{"formula": "Mo3NbTaAg", "sg": "No. 35", "xc": "r2SCAN", "volume [Å³ per atom]": 16.6}
{"formula": "InPd2Ti", "sg": "No. 225", "xc": "PBEsol", "bulk modulus [GPa]": 163}
{"formula": "Ga2PdPt3Y2", "sg": "No. 156", "xc": "HSE06", "remark": "doubtful: it includes the strain energy of another functional's geometry", "formation energy [eV per atom]": -1.19}
{"formula": "MoTiSSe3", "sg": "No. 156", "case": "+1.6% (0001) biaxial strain", "xc": "r2SCAN", "density of states within about 0.2 eV of the Fermi level [states/eV per atom]": 0.364}
{"formula": "Hf2PdPt3", "sg": "P4mm", "case": "on the lattice of Hf2PdAu3", "xc": "HSE06", "calculated band gap [eV]": 0.00}
{"formula": "ordered RbHg0.5Zn0.5F3", "sg": "No. 225", "xc": "r2SCAN", "mean electron effective mass [electron masses]": 0.46}
{"formula": "SnPbMg2Se4", "sg": "No. 25", "xc": "DD-r²SCANH", "calculated band gap [eV]": 1.35}
{"formula": "Mo2MgO4", "sg": "No. 227", "case": "pressure: 3 GPa", "xc": "HSE06", "volume [Å³ per atom]": 10.7}
{"formula": "MoNb", "sg": "No. 65", "xc": "PET-OMAD-S (machine-learned potential)", "formation energy [eV per atom]": -0.06}
{"formula": "Na2BaSiSe4", "sg": "I-42m", "xc": "BLYP", "hole mass (harmonic mean over directions) [m_e]": 1.043}
{"formula": "ordered CdS0.25Se0.5Te0.25", "sg": "No. 160", "xc": "r2SCAN", "volume [Å³ per atom]": 23.5}
{"formula": "anatase TiO2", "sg": "I41/amd", "xc": "GFN1-xTB (tight binding)", "volume [Å³ per atom]": 10.2, "observed": "volume 11.17 Å³/atom (diffraction)"}
{"formula": "Al2In4PSb5", "sg": "No. 156", "xc": "r2SCAN", "formation energy [eV per atom]": -0.21}
{"formula": "GaAlZnSe2STe", "sg": "No. 1", "xc": "PET-MAD-S 1.6 (machine-learned potential)", "shear modulus (Hill average) [GPa]": 26.05, "Young's modulus (Hill average) [GPa]": 64.80, "Poisson's ratio (Hill average)": 0.244, "longitudinal speed of sound in a polycrystal [km/s]": 4.118, "transverse speed of sound in a polycrystal [km/s]": 2.397, "elastic Debye temperature [K]": 270.4}
{"formula": "Al9AgMoW", "sg": "No. 149", "xc": "PBEsol", "bulk modulus [GPa]": 130}
{"formula": "MnCo2Ge", "sg": "Fm-3m", "case": "at 7.5 GPa", "xc": "r2SCAN", "density of states within about 0.2 eV of the Fermi level [states/eV per atom]": 0.297, "mean Fermi velocity [10⁵ m/s]": 5.599, "spin polarisation near the Fermi level [%]": 86.73, "largest spin moment on one atom [μB]": 3.192, "observed": "MnCo2Ge (Fm-3m) at ambient pressure: ordered moment 3.25 μB (for Mn, XMCD)"}
{"formula": "HfWSi2", "sg": "No. 11", "xc": "r2SCAN", "resistivity at 300 K [μΩ cm]": 62.0}
{"formula": "AgBa2NaBr6", "sg": "No. 146", "case": "pressure: 2 GPa", "xc": "rev-vdW-DF2", "calculated band gap [eV]": 2.80}
{"formula": "Hg2CdSe2Te", "sg": "No. 36", "xc": "PET-OMAD-S+D3(BJ) (machine-learned potential)", "bulk modulus [GPa]": 50}
{"formula": "ordered Mg0.75Hg0.25Se", "sg": "No. 215", "xc": "LDA", "formation energy [eV per atom]": -0.98}
{"formula": "ordered GaP0.5Sb0.5", "sg": "No. 156", "case": "ε_[1-100] = -1%, uniaxial", "xc": "r2SCAN", "lattice constant a [Å]": 4.054, "lattice constant c [Å]": 6.770, "density [g/cm³]": 5.001, "mean distance to the nearest neighbour [Å]": 2.436, "shortest distance from P to its first shell of neighbours [Å]": 2.368, "longest distance from P to its first shell of neighbours [Å]": 2.461}
{"formula": "Ga4CdAs4Te", "sg": "No. 160", "xc": "PET-OMat-S+D3(BJ) (machine-learned potential)", "volume [Å³ per atom]": 24.9}
{"formula": "RuHf4", "sg": "No. 87", "xc": "HSE06", "formation energy [eV per atom]": -0.32}
{"formula": "LaAlSeS", "sg": "Pm", "case": "+1.6% biaxial strain in the (001) plane, other dimensions held", "xc": "PET-OMAD-S (machine-learned potential)", "energy relative to the unstrained cell [meV/atom]": 5.008, "mean in-plane stress, positive in tension [GPa]": 2.095}
{"formula": "PtSr2H4", "sg": "No. 139", "case": "-2% (001) biaxial strain", "xc": "SevenNet-l3i5 (machine-learned potential)", "volume [Å³ per atom]": 14.5}
{"formula": "ordered Na0.5Li0.5O", "sg": "No. 194", "xc": "r²SCAN-L", "hole mass (harmonic mean over directions) [m_e]": 1.612}
{"formula": "ordered Mg1.5Hg0.5IrCu3", "sg": "No. 160", "xc": "r2SCAN", "volume [Å³ per atom]": 14.6}
{"formula": "RhAgS2", "sg": "No. 156", "xc": "SevenNet-l3i5 (machine-learned potential)", "lowest optical phonon at the zone centre (negative if imaginary) [cm⁻¹]": -38.36}
{"formula": "BaCa4Te5", "sg": "C2/m", "xc": "r2SCAN", "remark": "doubtful", "mean electron effective mass [electron masses]": 0.38}
{"formula": "B2AsSb", "sg": "No. 160", "case": "+1.6% (0001) biaxial strain", "xc": "PBEsol", "volume [Å³ per atom]": 16.2}
{"formula": "SnScIO6", "sg": "No. 149", "xc": "PBEsol", "calculated band gap [eV]": 0.91}
{"formula": "TlLaNa2I6", "sg": "No. 146", "case": "pressure: 3 GPa", "xc": "PBEsol", "volume [Å³ per atom]": 35.8}